CdHgZn2S4 (P3m1), P3m1 order with 20% unlike pairs by DFT-r2SCAN -> cell volume per atom 22.5 Å^3/atom
Li2SeO (P63mc) by DFT-PBEsol -> cell volume per atom 13.4 Å^3/atom
CaO (burnt lime) by DFT-r2SCAN -> cell volume per atom 13.9 Å^3/atom [experiment: volume = 13.95 Å³/atom (298 K, diffraction)]
Mg2Y (P6/mmm, hexagonal) by PET-MAD-S 1.6 (machine-learned potential) -> cell volume per atom 26.5 Å^3/atom [experiment: Mg2Y (P63/mmc): volume = 25.65 Å³/atom (diffraction)]
PbTiO3 (lead(II) titanate) (Amm2, orthorhombic) by DFT-PBE -> cell volume per atom 13.0 Å^3/atom [experiment: PbTiO3 (P4mm): volume = 12.67 Å³/atom (158 K, diffraction)]
ReSnS4 (P-6m2, hexagonal) by DFT (LDA) -> cell volume per atom 18.9 Å^3/atom
Y3Sc2InN6 (P2/m) by DFT-PBEsol -> cell volume per atom 13.0 Å^3/atom
Al2GeSiO7 (Cm, monoclinic) by r²SCAN+D3(BJ)-ATM -> cell volume per atom 10.4 Å^3/atom
NbTaAsP (Imm2, orthorhombic), +2.4% biaxial strain in the (001) plane by DFT-PBE -> cell volume per atom 17.2 Å^3/atom
CuAuNa4P2 (C2/m, monoclinic), +3% biaxial strain in the (100) plane by DFT-PBE -> cell volume per atom 21.7 Å^3/atom
Al3B5N8 (P3m1, trigonal), at 2 GPa by r²SCAN+D3(BJ) -> cell volume per atom 9.6 Å^3/atom
Ni3Mn3Fe2 (Pmmm, orthorhombic) by PET-OMat-S (machine-learned potential) -> cell volume per atom 11.3 Å^3/atom
TiN (titanium(III) nitride) (P-6m2, hexagonal) by DFT-PBEsol -> cell volume per atom 9.6 Å^3/atom [experiment: TiN (Fm-3m): volume = 9.49 Å³/atom (diffraction)]
B2 NbRu (Pm-3m) by AM05 -> cell volume per atom 15.4 Å^3/atom [experiment: volume = 16.14 Å³/atom (diffraction)]
ZrCu2P2 (P-3m1, trigonal), +0.8% biaxial strain in the (0001) plane by MACE-MPA-0 (machine-learned potential) -> cell volume per atom 15.7 Å^3/atom
VHfS4 (R-3m, rhombohedral) by DFT-PBE -> cell volume per atom 18.4 Å^3/atom
TiSnPb2O6 (P4/mmm, tetragonal) by DFT-PBE -> cell volume per atom 13.4 Å^3/atom
rocksalt lead monotelluride (Fm-3m, cubic) by DFT-PBE -> cell volume per atom 35.4 Å^3/atom [experiment: volume = 33.61 Å³/atom (298 K, diffraction)]
LaPt2GeSn (Pmm2), +1.5% uniaxial strain along [001] by PET-OMat-S (machine-learned potential) -> cell volume per atom 21.6 Å^3/atom
Al3AsSb2 (Imm2, orthorhombic) by PET-MAD-S 1.6 (machine-learned potential) -> cell volume per atom 27.2 Å^3/atom
zincblende SiGe, +1% biaxial strain in the (001) plane by DFT (LDA) -> cell volume per atom 21.0 Å^3/atom
PbAl2SrO6 (P4/mmm, tetragonal) by DFT-r2SCAN -> cell volume per atom 10.7 Å^3/atom
Ti4MoC2N3 (R3m) by DFT (LDA) -> cell volume per atom 9.5 Å^3/atom
SiO2 (C2/c) by PBEsol+D3 (remark: doubtful: it relaxed to a cell whose proportions differ from the given one's by over 8%) -> cell volume per atom 12.4 Å^3/atom [experiment: volume = 17.22 Å³/atom (diffraction)]
InNaBr4 (P3m1, trigonal) by optB88-vdW -> cell volume per atom 29.1 Å^3/atom [experiment: InNaBr4 (P212121): volume = 32.80 Å³/atom (diffraction)]
NaInO (P4/mmm, tetragonal), +2.25% biaxial strain in the (110) plane by PET-MAD-S 1.6 (machine-learned potential) -> cell volume per atom 16.9 Å^3/atom
Mo3ReS8 (P-6m2) by PBE+D3(BJ) -> cell volume per atom 17.2 Å^3/atom
Sn5CdO6 (P4mm, tetragonal) by PBE+D3(BJ) -> cell volume per atom 17.6 Å^3/atom
Al5AgMoW (P4/mmm, tetragonal), +2.4% biaxial strain in the (100) plane by PET-MAD-S 1.6 (machine-learned potential) -> cell volume per atom 15.7 Å^3/atom
TiRu3O8 (C2/m), -3% uniaxial strain along [001] by MACE-MPA-0 (machine-learned potential) -> cell volume per atom 10.8 Å^3/atom
Ga2InBAs4 (Pm), +2.4% biaxial strain in the (001) plane by GFN1-xTB (tight binding) -> cell volume per atom 21.7 Å^3/atom
BiTlRb2Cl6 (Fm-3m, cubic) by DFT-PBEsol -> cell volume per atom 35.8 Å^3/atom